Calculated properties

V2CAs (space group P63/mmc)
functional: vdW-DF3-opt2
total magnetic moment per atom: 0.0 μ_B/atom

weissbergite (TlSbS2), using the r2SCAN-rVV10 relaxed structure
functional: PBEsol
remark: on the structure from r²SCAN+rVV10
optical dielectric constant: 10.8
measured: electronic permittivity = 10.732 (300 K, refractive index dispersion)

hcp Ho
functional: RPBE
bulk modulus K: 40 GPa
measured: bulk modulus = 39.7 GPa (298 K)

CaIrO3 (space group Cmcm)
functional: r2SCAN
isotropic modulus of rigidity: 81.3 GPa
E (polycrystalline average): 212 GPa
isotropic Poisson's ratio: 0.304
elastic constant C11: 419 GPa
elastic constant C13: 77.6 GPa
elastic constant C33: 357 GPa

MnEuO3 (space group Pnma)
functional: r2SCAN+D4
unit-cell parameter a: 5.407 Å
cell length b: 7.663 Å
cell length c: 5.392 Å
measured: a = 5.866, b = 7.448, c = 5.34 Å (diffraction, on the paper's own axes)

ZrRb2F6 (space group P-3m1)
functional: B3LYP
calculated band gap: 9.3 eV

Ti10SrBa9O30 (space group P4)
functional: r2SCAN+D3
unit-cell parameter a: 8.852 Å
cell length c: 8.105 Å

rocksalt TmAs
functional: vdW-DF-cx
formation enthalpy: -1.6 eV per atom
measured: formation enthalpy = -72.8 kcal/mol (NaCl structure)